Simulation summary

| Formula | Space group | System | Theory | Remark | Ionization potential [eV] | observed |
|---|---|---|---|---|---|---|
| Al₂TeSe | - | sheet | r²SCAN | - | 5.77 | - |
| boron nitride | - | neutral vacancy on the B sublattice in a sheet, 32-atom cell | PBE | - | 5.89 | - |
| CdMnTe₂(11-20) surface | P-3m1 | 8.3 Å film | revPBE | - | 4.88 | - |
| matlockite (PbFCl) | - | (100) facet, 10.2 Å film | PBE | - | 6.43 | - |
| SnSi₂Ge₃(11-20) surface | P3m1 | 8.1 Å film, hydrogen-capped | r²SCAN | - | 4.67 | - |
| Sn₄Se₃S₅ | Cm | sheet, 1 layer | PBE+D3(BJ) | doubtful | 6.28 | - |
| Al3As2Sb | P3m1 | (11-20) surface, 10.3 Å film | r²SCAN | - | 5.28 | - |
| SnGe₂Te₃(010) surface | Cm | 4.2 Å film | PBEsol | - | 4.42 | - |
| PbSb2O6-type calcium metaantimonate(11-20) surface | P-31m | 10.5 Å film | r²SCAN | - | 7.54 | - |
| silica(010) surface | Pna2₁ | 10.7 Å film | HSE06@PBE | - | 9.47 | SiO2 (amorphous): ionisation energy 9.4 eV |
| antiferrodistortive strontium titanate(100) surface | - | 8.3 Å film | PBE | - | 6.06 | SrTiO3 (cubic perovskite, Pm-3m): ionisation energy 7.5 eV ((001) face, photoelectron spectroscopy) |
| Si₂GeSn(11-20) surface | P3m1 | 4.0 Å film, hydrogen-capped | r²SCAN | - | 5.58 | - |
| silicon-I(110) surface | - | 11.5 Å film, hydrogen-capped | vdW-DF-cx | - | 4.77 | - |
| MgZnO₂(11-20) surface | P3m1 | 6.5 Å film | PBEsol | - | 5.73 | - |
| SrZn2N2 | P-3m1 | (11-20) surface, 7.1 Å film | PBE | - | 3.46 | - |
| hexagonal lanthanum oxide(0001) surface | - | 6.0 Å film | PBE | - | 5.41 | - |
| orthorhombic magnesium silicon nitride(100) surface | - | 5.3 Å film | PBE0@PBE | - | 6.12 | - |
| HgZnSeTe(11-20) surface | P3m1 | 4.3 Å film | PBEsol | - | 5.64 | - |
| Si₂CGe(11-20) surface | P3m1 | 6.8 Å film | PBE | - | 4.57 | - |
| MgCdCl₄ | C2/m | sheet, 1 layer | HSE06 | - | 8.87 | - |
| Li₄CdP₂(11-20) surface | R-3m | 6.6 Å film | PBE+D3(BJ) | - | 4.20 | - |
| beta-GaAlO3 | C2/m | (100) surface, 17.7 Å film | PBE+D3(BJ) | - | 6.84 | - |
| LiAgF4 | P21/c | (001) surface, 8.1 Å film | HSE06@PBE | - | 10.61 | - |
| In₂AlPAs₂(010) surface | Cm | 8.4 Å film | LDA | - | 5.33 | - |
| InGaS₂ | P-3m1 | sheet, 2 layers | PBE+D3 | - | 6.22 | - |
| MgCdSe₂(110) surface | I-42d | 17.0 Å film | r²SCAN | - | 6.34 | - |
| KAuS(100) surface | Cmcm | 9.4 Å film | HSE06@PBE | - | 4.95 | - |
| Cd₃SSe₂(11-20) surface | P-3m1 | 3.9 Å film | RPBE | - | 5.08 | - |
| InGaAs2 | Pmn21 | (100) surface, 16.5 Å film | HSE06 | - | 5.26 | - |
| baddeleyite-type titanium dioxide(010) surface | P2₁/c | 4.9 Å film | PBE | - | 6.66 | TiO2 (anatase, I41/amd): ionisation energy 7.3 eV (valence band maximum relative to vacuum) |
| SnGe(11-20) surface | R-3m | 8.6 Å film, hydrogen-capped | PBEsol | - | 4.48 | - |
| Ag₂HgSiTe₄(100) surface | I-42m | 6.3 Å film | r²SCAN | - | 5.36 | - |